Calculated properties

We ran DFT (r2SCAN) on LuTcB4 [P6/mmm] and found that its theoretical bandgap energy is 0.00 eV.

We ran hybrid DFT (HSE06) on Na₂TiO₃ [C2/c] and found that its theoretical bandgap energy is 4.99 eV.

We ran DFT (r2SCAN) on HfTi₂B₄ [Immm] and found that its theoretical bandgap energy is 0.00 eV.

We ran r2SCAN+rVV10 on BaTl₂Bi₂ [P6₃/mmc] and found that its theoretical bandgap energy is 0.00 eV.

When K4Ta4Si3O18 [P-43m] is calculated with DD-r2SCANH with spin-orbit coupling, the theoretical bandgap energy is 6.63 eV.

When MgHg2MnTe4 [I-42m] is calculated with hybrid DFT (HSE06), the theoretical bandgap energy is 1.39 eV.

We ran DD-r2SCANH with spin-orbit coupling on YAlSe₃ [Pm] and found that its theoretical bandgap energy is 2.94 eV.

We ran hybrid DFT (HSE06) on TlSc(SO4)2 [P-3m1] and found that its theoretical bandgap energy is 6.05 eV.

We ran DFT (r2SCAN) on K₂PdI₄ [P4/mmm] and found that its theoretical bandgap energy is 1.04 eV.

When Al4Sb2O9 [P-3c1] is calculated with hybrid DFT (HSE06), the theoretical bandgap energy is 4.40 eV.

When Cs₂SiTe₃ [C2/m] is calculated with hybrid DFT (HSE06), the theoretical bandgap energy is 1.95 eV.

When BiBO₃ [R3̄c] is calculated with an optimally tuned hybrid with spin-orbit coupling, the theoretical bandgap energy is 3.61 eV.

When NaNbOF₄ [Cc] is calculated with hybrid DFT (HSE06), the theoretical bandgap energy is 6.20 eV.

We ran DFT (r2SCAN) on MnBe₃ [P4/mmm] and found that its theoretical bandgap energy is 0.00 eV.

When TlCdBO₃ [P2₁3] is calculated with hybrid DFT (HSE06), the theoretical bandgap energy is 3.99 eV.

When LiInAlP₂ [R3̄m] is calculated with DFT (r2SCAN), the theoretical bandgap energy is 0.86 eV.

When BaSr(TeO₃)₂ [P1] is calculated with DFT (r2SCAN), the theoretical bandgap energy is 4.01 eV.

When RbReO2Cl4 [P1] (no spin) is calculated with r2SCAN+rVV10, the theoretical bandgap energy is 1.33 eV.

When InGaS2 [Pmn21] is calculated with r2SCAN+rVV10, the theoretical bandgap energy is 1.98 eV.

When zinc blende LiI is calculated with hybrid DFT (HSE06), the theoretical bandgap energy is 5.47 eV. In experiments on LiI (Fm-3m), the band gap is 6.0 eV.

We ran HSE06+D3 on SbF₃ [Ama2] and found that its theoretical bandgap energy is 5.74 eV. When it is measured, the optical gap is 4.3 eV (UV-vis-NIR absorption edge).

When K2Pb(CO3)2 [R-3m] is calculated with hybrid DFT (HSE06), the theoretical bandgap energy is 4.58 eV.

When CsNb2HO5 [I41md] is calculated with PBE0, the theoretical bandgap energy is 4.90 eV.

We ran DD-r2SCANH with spin-orbit coupling on brannerite-type CdV₂O₆ and found that its theoretical bandgap energy is 4.00 eV.